DFT results

r²SCAN gives a 2D sheet of VWTe$_4$ (on the lattice of WMoTe4) a nearest-neighbor distance averaged over all atoms of 2.717 angstrom, a vertical distance between the top and bottom atoms of 4.074 angstrom and an average of the 8 shortest interatomic distances from the V site of 2.765 angstrom. GGA-PBE predicts that ZrO2 (Pca21) (+2.25% uniaxial strain along [001]) has an average volume per atom of 11.7 Å3/atom. In experiments on unstrained ZrO2 (Pca21), the volume is 11.28 Å³/atom (diffraction). GW (G₀W₀@PBE) predicts that 2H-gallium(III) arsenide has a calculated smallest direct gap of 0.839 eV. When GaAs (cubic, F-43m) is measured, the band gap is 1.42 eV (direct). GGA-PBEsol predicts that ZnSe (zinc(II) selenide) (-0.75% biaxial strain in the (110) plane) has a D$_{calc}$ of 5.399 g/cm^3, a nearest-neighbor distance averaged over all atoms of 2.431 angstrom, a shortest Se–neighbor distance in the first coordination shell of 2.431 angstrom, a longest Se bond length in the first coordination shell of 2.437 angstrom and a relative change in the (110) interplanar spacing of 0.590 %. Measurements on unstrained ZnSe (zincblende, F-43m) find a density of 5.262 g/cm³. GGA-PBE predicts that Pb$_3$NiLu$_5$ (P6$_3$/mcm) has a cell length a of 9.003 angstrom and a c lattice constant of 6.532 angstrom. LAK predicts that SnSi$_4$CGe$_4$ (R3m) (at 3 GPa) (remark: doubtful) has a N(E) within ~0.2 eV of E$_F$ of 0.048 states/eV per atom. GFN1-xTB (tight binding) gives Pb4SeTe3 (R-3m) (-1.2% biaxial strain in the (0001) plane) an average volume per atom of 28.8 Å3/atom. r²SCAN predicts that Ni (Fd-3m) has a calculated electronic band gap of 0.00 eV. Experimentally, Ni (phase not stated) has a band gap of 0 eV (a metal, no gap). GGA-PBEsol gives Be$_4$TeO$_7$ (F-43m) (-1% biaxial strain in the (111) plane) an effective mass of electrons of 0.32 m_e. r²SCAN gives Sn$_4$CuAu$_3$ (P2/m) (-1.6% biaxial strain in the (010) plane) an average volume per atom of 21.6 Å3/atom. GGA-PBE predicts that CaYGaO4 (I4mm) has an average volume per atom of 12.3 Å3/atom. rigid-ion Morse (force field) predicts that Ba3SrO4 (Pm-3m) (+2.25% shear strain between [110] and [001]) has an E$_{strained}$ − E$_{unstrained}$ of 0.601 meV per atom and a stress in shear of 0.429 GPa. PET-OMat-S (machine-learned potential) predicts that LiAsSe2 (R-3m) has a bulk modulus K of 43 GPa. SevenNet-l3i5 (machine-learned potential) gives Zr3HfO8 (Pmm2) (-0.75% uniaxial strain along [100]) an average volume per atom of 11.6 Å3/atom. GGA-PBEsol predicts that AsGa$_2$AlN$_4$ (P-4m2) (at 12 GPa) has a volume change of -6.258 %. rev-vdW-DF2 predicts that ScGe$_2$SbTe$_5$ (P3m1) (-0.5% biaxial strain in the (0001) plane) has a cell length a of 4.193 angstrom, a c lattice constant of 17.13 angstrom, a D$_{calc}$ of 6.048 g/cm^3, a nearest-neighbor distance averaged over all atoms of 2.926 angstrom, a shortest Sc–neighbor distance in the first coordination shell of 2.882 angstrom and a longest Sc bond length in the first coordination shell of 3.010 angstrom. GGA-PBE gives Si$_7$C$_3$Ge$_4$ (R3m) (-3% biaxial strain in the (0001) plane, other dimensions held) a N(E) within ~0.4 eV of E$_F$ of 0.173 states/eV per atom and an average in-plane normal stress (+ tensile, − compressive) of -6.115 GPa. SCAN gives GeSi7 (P-43m) an average volume per atom of 20.3 Å3/atom. r²SCAN gives Ti$_2$SiGe (Pmma) (+1% biaxial strain in the (010) plane) a cell length a of 6.441 angstrom, a b lattice parameter of 3.521 angstrom, a c lattice constant of 6.228 angstrom, a D$_{calc}$ of 4.619 g/cm^3, a nearest-neighbor distance averaged over all atoms of 2.608 angstrom and a shortest Ge–neighbor distance in the first coordination shell of 2.608 angstrom. GGA-PBE predicts that rock salt yttrium monophosphide has an electronic DOS g(E$_F$) of 0.101 states/eV per atom. GGA-PBEsol gives CSiO$_4$ (F-43m) a lowest zone-centre optic mode frequency (negative when imaginary) of -214.4 cm⁻¹, a mean electronic dielectric constant ε$_∞$ of 2.327, a direction-averaged n(0) of 1.526 and an optical anisotropy Δn (n$_e$ − n$_o$) of 0.000. GGA-PBEsol gives TaNbW5Mo (R3m) (-1.6% biaxial strain in the (0001) plane) (remark: doubtful) a N(E) within ~0.2 eV of E$_F$ of 0.389 states/eV per atom. r²SCAN predicts that SnWO5 (Pmn21) (-4.5% biaxial strain in the (010) plane, other dimensions held) has a nearest-neighbor distance averaged over all atoms of 1.846 angstrom, a shortest Sn–neighbor distance in the first coordination shell of 1.923 angstrom and a longest Sn bond length in the first coordination shell of 1.966 angstrom. DFT-LDA gives PtBrCl (Cc) (+1% biaxial strain in the (010) plane) a calculated electronic band gap of 0.30 eV.